Calculated properties

Hf<sub>2</sub>LaKS<sub>6</sub> (#123) was studied in MACE-MPA-0 (machine-learned potential), where its cell volume per atom equals 24 Å³ per atom.
AlYO<sub>3</sub> (#167) (at 2.5 GPa) was studied in PET-MAD-S 1.6 (machine-learned potential), where its cell volume per atom equals 10 Å³ per atom. Experiment gives AlYO3 (P63/mmc) at ambient pressure a volume of 12.34 Å³/atom (diffraction).
Ti2CaBaO6 (Pmm2, No. 25) was studied in PBE, where its cell volume per atom equals 13 Å³ per atom.
Within PBE, Pb3Ge2Si (P3m1) (at 0.5 GPa) is found to have a cell volume per atom of 32 Å³ per atom.
Within r2SCAN, V<sub>2</sub>LaLiO<sub>7</sub> (#119) (+1% uniaxial strain along [110]) is found to have a cell volume per atom of 12 Å³ per atom.
Within PBEsol, TiSnPb<sub>2</sub>O<sub>6</sub> (#160) is found to have a cell volume per atom of 13 Å³ per atom.
Within PET-OMat-S (machine-learned potential), AlInZn<sub>3</sub>O<sub>6</sub> (#160) (+2% biaxial strain in the (0001) plane) is found to have a cell volume per atom of 12 Å³ per atom.
Within LDA, Pd<sub>4</sub>SiGe<sub>3</sub> (#6) is found to have a cell volume per atom of 15 Å³ per atom.
B<sub>2</sub>NAs (#187) was studied in LDA, where its cell volume per atom equals 13 Å³ per atom.
Within r2SCAN, In<sub>3</sub>As<sub>2</sub>Sb (#156) is found to have a cell volume per atom of 30 Å³ per atom.
Within r²SCAN+D4, B1 CdSe (started as Pnma) is found to have a cell volume per atom of 23 Å³ per atom. In experiments on CdSe (P63mc), the volume is 28.05 Å³/atom (diffraction).
Within PBE, La2AlRuO6 (R-3) is found to have a cell volume per atom of 12 Å³ per atom.
Rh2CdSn (Fm-3m) (at 7.5 GPa) was studied in PET-MAD-S 1.6 (machine-learned potential), where its cell volume per atom equals 16 Å³ per atom.
Within rVV10, Mo<sub>3</sub>WTe<sub>8</sub> (#187) (+2% uniaxial strain along [1-100]) is found to have a cell volume per atom of 27 Å³ per atom.
TaSbBr (#160) (at 1 GPa) was studied in optB88-vdW, where its cell volume per atom equals 24 Å³ per atom.
Within revPBE+D3(BJ), Zn3N2O8 (P21/c) is found to have a cell volume per atom of 10 Å³ per atom.